formula  symmetry  system  theory  remark  result  experiment
KLi2Sb  Pmmn  -  LDA  -  bulk modulus 19 GPa  -
Bi₂OS₂  #129  Te-for-S substitution (4-fold site), 12.5% Te doping  HSE06+D3  doubtful  calculated widest gap near the Fermi level 1.134 eV; calculated gap between filled and empty levels 1.134 eV  Bi2OS2 (P4/nmm): optical gap 0.99 eV (from a Tauc plot that assumes a direct transition, at an unstated temperature, by diffuse reflectance, on a powder)
AuIn  P21/m  neutral Au vacancy, 24-atom cell, Au-rich  PBEsol  doubtful: it relaxed to a cell whose proportions differ from the given one's by over 8%  formation energy 0.88 eV  -
Ba3Ge4  Cmmm  neutral Ge interstitial, 28-atom cell, Ba-rich  LDA  doubtful: it includes the strain energy of another functional's geometry  formation energy 1.74 eV  -
WAs2  C2/m  (010) surface, 4.9 Å film  PBEsol  -  work function 4.81 eV  -
PtTe  #131  (101) surface, 6.8 Å slab  r2SCAN+SOC  doubtful: it includes the strain energy of another functional's geometry  surface energy 0.53 J/m²  -
Y₅GeTe₄  -  (001) surface slab, roughly 9 angstroms thick  HSE06  -  calculated band gap 0.00 eV  -
Mg₂Cd₃SeSTe₃  #20  -  PBEsol  -  formation energy -0.62 eV per atom  -
MgZn₃Si₂O₈  #5  neutral Si vacancy defect, supercell size: 28 atoms  r2SCAN  -  net spin moment of the cell 4 μB  -
titanium aluminium carbide 312 (Ti₃AlC₂)  #194  As-for-Al substitution, on 1 of 8 sublattice sites  r2SCAN  -  lattice constant a 3.074 Å; lattice constant c 18.46 Å; mean distance from the doped site to its 12 nearest neighbours 2.954 Å; change in volume per atom -0.618 %  -
Cu2Ru3O8  C2/m  (100) surface, 9.4 Å film  r2SCAN  -  surface energy 0.41 J/m²  -
wurtzite-kesterite CZSiS  -  Br-for-S substitution (site 2 of 4), on 1 of 16 sublattice sites  vdW-DF2  -  net spin moment of the cell 0.999 μB; largest spin moment on one atom 0.231 μB  -
ilmenite-type calcium tin oxide  -  Ru-for-Sn substitution, on 1 of 8 sublattice sites  HSE06  -  calculated gap between filled and empty levels 2.332 eV; net spin moment of the cell 2 μB; largest spin moment on one atom 1.382 μB  -
ZrNi5B2  Immm  (100) surface, 8.4 Å film  r2SCAN+SOC  -  density of states within about 0.2 eV of the Fermi level 0.490 states/eV per atom  -
BaPdP  #198  neutral C interstitial, supercell size: 24 atoms  r2SCAN  -  density of states within about 0.4 eV of the Fermi level 0.422 states/eV per atom  -
WTi₃O₈  #25  -  r2SCAN+rVV10  -  density of states within about 0.4 eV of the Fermi level 0.352 states/eV per atom; spin polarisation near the Fermi level 37.70 %; largest spin moment on one atom 0.535 μB  -